Compound, Space group, Functional, Result, measured
orthorhombic CaGe2O5, "Pbam, No. 55", hybrid DFT (HSE06), calculated least direct gap 4.88 eV, -
rhombohedral BiSc2SbO6, "R3, No. 146", hybrid DFT (HSE06), calculated least direct gap 4.40 eV, -
cubic CaPd3O4, "Pm-3n, No. 223", hybrid DFT (HSE06), calculated least direct gap 0.34 eV, "band gap = 0.25 eV (cubic NaPt3O4-type, ceramic, transport measurements)"
half-Heusler TiNiSn, F-43m, hybrid DFT (HSE06), calculated least direct gap 1.59 eV; calculated band gap with spin-orbit coupling 0.60 eV, -
cubic Na3Ga3W2O12, "Ia-3d, No. 230", hybrid DFT (HSE06), calculated least direct gap 4.22 eV, -
monoclinic CsV3O8, "P2_1/m, No. 11", hybrid DFT (HSE06), calculated least direct gap 3.61 eV, -
monoclinic Ag(BF4)F2, "C2/m, No. 12", hybrid DFT (HSE06), calculated least direct gap 1.77 eV; calculated band gap with spin-orbit coupling 1.74 eV, -
NaAgAl2F8, P21/c, hybrid DFT (HSE06), calculated least direct gap 4.71 eV; calculated band gap with spin-orbit coupling 4.64 eV; density 3.82 g/cm³; energy above competing phases 17 meV/atom, -
orthorhombic CaLu2O4, "Cmcm, No. 63", hybrid DFT (HSE06), calculated least direct gap 4.97 eV; calculated band gap with spin-orbit coupling 4.73 eV, -
orthorhombic K2PdS, "Cmcm, No. 63", hybrid DFT (HSE06), calculated least direct gap 1.33 eV; calculated band gap with spin-orbit coupling 1.32 eV; density 3.54 g/cm³; energy above competing phases -12 meV/atom, -
monoclinic Al3BO6, "P2_1/m, No. 11", hybrid DFT (HSE06), calculated least direct gap 6.57 eV, -
rhombohedral In8W7Se15S7, "R3, No. 146", r2SCANh, calculated least direct gap 1.12 eV; calculated band gap with spin-orbit coupling 1.00 eV; density 6.19 g/cm³; energy above competing phases 21 meV/atom, -
triclinic KCa2La2Fe2TiSbO12, "P-1, No. 2", DFT (r2SCAN), calculated least direct gap 1.45 eV, -
trigonal Ti2SnO6, "P321, No. 150", hybrid DFT (HSE06), calculated least direct gap 3.98 eV, -
monoclinic CsSbSe2, "C2/c, No. 15", hybrid DFT (HSE06), calculated least direct gap 2.62 eV; calculated band gap with spin-orbit coupling 2.44 eV, -
trigonal MgO, "P3m1, No. 156", DFT (r2SCAN), calculated least direct gap 1.90 eV, MgO (Fm-3m): band gap = 7.77 eV
triclinic Na3Fe4O8, "P-1, No. 2", r2SCAN+U+rVV10, calculated least direct gap 0.50 eV, -
paratellurite (TeO2), -, hybrid DFT (HSE06), calculated least direct gap 4.22 eV; calculated band gap with spin-orbit coupling 4.06 eV, "smallest direct gap = 3.79 eV (alpha-TeO2 (paratellurite), powder, diffuse reflectance spectroscopy), optical gap = 3.75 eV (α)"
CaBe2N2, I4/mcm, DFT (r2SCAN), calculated least direct gap 3.02 eV, -
rhombohedral WSi2N4, "R3m, No. 160", hybrid DFT (HSE06), calculated least direct gap 3.19 eV; calculated band gap with spin-orbit coupling 2.74 eV, -
trigonal BaZn3S4, "P3_121, No. 152", hybrid DFT (HSE06), calculated least direct gap 3.21 eV; calculated band gap with spin-orbit coupling 3.19 eV, -
β-Cd3TeO6, -, hybrid DFT (HSE06), calculated least direct gap 2.48 eV, -
tetragonal Sr4Ga2O6Te, "I4/mmm, No. 139", hybrid DFT (HSE06), calculated least direct gap 1.18 eV; calculated band gap with spin-orbit coupling 0.86 eV, -
LiAlSi2As4, Pc, hybrid DFT (HSE06), calculated least direct gap 1.85 eV; calculated band gap with spin-orbit coupling 1.67 eV, -